Calculated properties

When unstrained BaZrO3 (cubic perovskite, Pm-3m) is measured, the highest zone-centre phonon is 520 cm⁻¹ (ceramic, IR spectroscopy). Calculations on cubic BaZrO3 (Pm-3m) (+1% uniaxial strain along [001]) with r2SCAN (remark: without LO-TO splitting) yield a highest Γ-point phonon frequency of 497 cm^-1.
With HSE06, we obtain for ordered Rb₀.₅K₁.₅NaAs (P3m1, No. 156) (uniaxially strained by -1% along [112̄0]) (remark: without LO-TO splitting) a highest Γ-point phonon frequency of 164 cm^-1.
With PET-OMat-S (machine-learned potential), we obtain for ZrZnCu₄ (F4̄3m, No. 216) (using the ZrAuCu₄ cell parameters) (remark: without LO-TO splitting) a highest Γ-point phonon frequency of 327 cm^-1.
As measured, CO2 (alpha-CO2 (cubic), Pa-3) has a highest zone-centre phonon of 2344 cm⁻¹ (film, 65 K, infrared transmission spectroscopy). Calculations on CO2 (Pnma) (at 1 GPa) with r²SCAN+D3(BJ) (remark: without LO-TO splitting) yield a highest Γ-point phonon frequency of 2422 cm^-1.
With PBEsol, we obtain for La₂MnFeO₆ (R3̄, No. 148) (remark: without LO-TO splitting) a highest Γ-point phonon frequency of 611 cm^-1.
With PBEsol, we obtain for YCo₃B₂ (P6/mmm, No. 191) (remark: without LO-TO splitting) a highest Γ-point phonon frequency of 619 cm^-1.
With r2SCAN, we obtain for Cr3Si-type V₃Ge (uniaxially strained by -1% along [001]) (remark: without LO-TO splitting) a highest Γ-point phonon frequency of 289 cm^-1.
Calculations on BaFeCoP₂ (I4̄m2, No. 119) with r2SCAN (remark: without LO-TO splitting) yield a highest Γ-point phonon frequency of 412 cm^-1.